With DFT (PBE), we obtain for a neutral B vacancy (VB) in Al₃BN₄ (Cmc2₁, no. 36) (32-atom supercell, elemental reference states) a formation energy E_f of 7.31 eV.

With DFT (PBEsol), we obtain for a (1 1 0)-oriented surface of NaRbClI (P4mm, no. 99) (slab thickness = 6.5 Å) a calculated band gap of 4.07 eV.

With DFT (LDA), we obtain for a (0 1 0)-oriented surface of AlNi₂As (Pmn2₁, no. 31) (slab thickness = 10.8 Å) a work function Φ of 4.11 eV.

When GeSe (Pnma) is measured, the smallest direct gap is 1.52 eV (nanostructure, 4 layers, diffuse reflectance). With GLLB-SC, we obtain for an ultrathin sheet of alpha-germanium selenide (layer number N = 1) a calculated smallest direct gap of 1.848 eV.

With DFT (PBEsol), we obtain for neutral Te on the Cd site (TeCd) in Cd₄TeSe₃ (P-43m, no. 215) (supercell size: 32 atoms) an average outward relaxation of the first-neighbor shell around the defect of 0.135 Å and a largest displacement of a host atom of 0.246 Å.

With PET-OMat-S (machine-learned potential), we obtain for a Bi atom occupying a Sn lattice site (BiSn) in SnSiO₄ (Cmmm, no. 65) (1 of 4 replaced) an energy of substitution of 3.24 eV.

Calculations on the (100) surface of In3GaTe2Se2 (C2) (12.2 Å film) with DFT (PBEsol) yield a conduction band minimum below the vacuum level of 4.62 eV.

Calculations on a (1 1 0)-oriented surface of MgSr (Pm-3m, no. 221) (slab thickness = 8.9 Å) with DFT (PBE) yield a surface formation energy of 0.50 J m-2.

In experiments on CsCdBr3 (P63/mmc), the optical gap is 4.1 eV (experimental value quoted from earlier work). With PBE0@PBE, we obtain for hexagonal cesium cadmium bromide a calculated band gap of 4.79 eV.

When bulk PbSe0.5Te0.5 (alloy, Fm-3m) is measured, the band gap is 0.3 eV (300 K, optical gap). With hybrid DFT (HSE06), we obtain for a (11-20)-oriented surface of Pb₂SeTe (R-3m, no. 166) (slab thickness = 4.4 Å) a calculated smallest direct gap of 1.927 eV.

In experiments on bulk Ni (Fm-3m), the band gap is 0 eV (a metal, no gap). With AM05, we obtain for a (1 1 1)-oriented surface of nickel (slab thickness = 10.0 Å) a calculated band gap of 0.00 eV.

With DFT (PBEsol), we obtain for a Cl atom occupying a Te lattice site (ClTe) (site 5 of 6) in a sheet of InSb₃Te₆ (1 of 12 replaced) an energy of substitution of -0.62 eV.

Calculations on an ultrathin sheet of r-boron nitride (layer number N = 1) with rev-vdW-DF2 yield an ionization potential (IP) of 5.98 eV.

Experimentally, SiO2 (amorphous) has an electron affinity of 0.9 eV (300 K, approximate). With DFT (PBE), we obtain for the (110) surface of SiO2 (C2221) (8.8 Å film) a conduction band minimum below the vacuum level of 4.49 eV.

With DFT (PBE), we obtain for RbCsO₆Cl₂ (R3m, no. 160) (remark: doubtful) a hole effective mass mh* harmonically averaged over directions of 4.804 m0.

Calculations on an As atom occupying a Se lattice site (AsSe) (site 3 of 3) in Ga₂In₂SSe₃ (P3m1, no. 156) (doped with 16.7% arsenic) with PBE+D3 yield a calculated E_gap (HOMO-LUMO) of 0.000 eV.

With PET-OMAD-S (machine-learned potential), we obtain for SnSi₄CGe₄ (Imm2, no. 44) a formation energy of 0.22 eV atom⁻¹.

With DFT (PBEsol), we obtain for a (0 1 0)-oriented surface of oP10-iron tetraboride (slab thickness = 7.9 Å) a magnetization M of 0.05 μB/atom.

Calculations on Zr₄CN₃ (Pm-3m, no. 221) with DFT (PBE) (remark: doubtful: it includes the strain energy of another functional's geometry) yield a formation energy referenced to the Fm-3m phases of ZrN and ZrC of -35.33 meV/atom.

With rev-vdW-DF2, we obtain for HgCdS₂ (Cm, no. 8) a formation energy referenced to the P63mc phases of CdS and HgS of 3.330 meV/atom.

Calculations on a (1 1 0)-oriented surface of TaTiSi₄ (C2/m, no. 12) (slab thickness = 3.4 Å) with DFT (PBEsol) yield a surface formation energy of 2.22 J m-2.

Calculations on a neutral Te vacancy (VTe) in Pb₂STe (R-3m, no. 166) (supercell size: 28 atoms) with DFT (r2SCAN) yield a calculated largest spacing between adjacent energy levels near the Fermi level of 0.539 eV and a calculated E_gap (HOMO-LUMO) of 0.394 eV.

Calculations on neutral Hg on the Zn site (HgZn) (site 1 of 4) in Zn₄HgTe₅ (Cm, no. 8) (supercell size: 30 atoms) with PBE0@PBE yield a calculated E_gap (HOMO-LUMO) of 1.711 eV.

With DFT (PBE), we obtain for a (1 0 0)-oriented surface of Ru₂LuSi₂ (I4/mmm, no. 139) (slab thickness = 4.2 Å) a work function Φ of 4.43 eV.

Calculations on Sc3GaN4 (Pm-3m) with DFT (PBE) yield a formation energy referenced to the Fm-3m phases of ScN and GaN of 55.08 meV/atom.

Calculations on Ta2Si (Ibam) (under -1% of biaxial strain in the (100) plane) with DFT (r2SCAN) yield a near-Fermi-level density of states (DOS, window half-width ≈ 0.4 eV) of 0.523 states/eV per atom.

Calculations on neutral Se on the As site (SeAs) in a sheet of arsenic triselenide (supercell size: 30 atoms) with RPBE (remark: doubtful) yield an ionization potential (IP) of 4.55 eV.

As measured, AlAs (F-43m) has an ionisation energy of 6 eV. Calculations on a (1 1 0)-oriented surface of aluminum arsenide (slab thickness = 6.1 Å) with DFT (PBEsol) yield an ionization potential (IP) of 5.38 eV.

With DFT (PBEsol), we obtain for neutral W on the Mo site (WMo) (site 1 of 2) in Mo₂WTaN₄ (P2/m, no. 10) (32-atom supercell, elemental reference states) a formation energy E_f of 0.49 eV.

Experimentally, Mn2V2O7 (C2/m) has a volume of 12.85 Å³/atom (diffraction). Calculations on beta-Mn2V2O7 (C2/m) with r2SCAN+rVV10 (remark: not the ground state) yield an atomic volume of 12.2 Å³ per atom.

With PBEsol+D3(BJ), we obtain for a (10-11)-oriented surface of SnGe₂ (P-3m1, no. 164) (6.9 Å slab, dangling bonds saturated with H) a calculated smallest direct gap of 0.324 eV.

Calculations on the (010) surface of SnGeO4 (Cmmm) (13.3 Å film) with PBE+D3 yield a surface formation energy of 1.19 J m-2.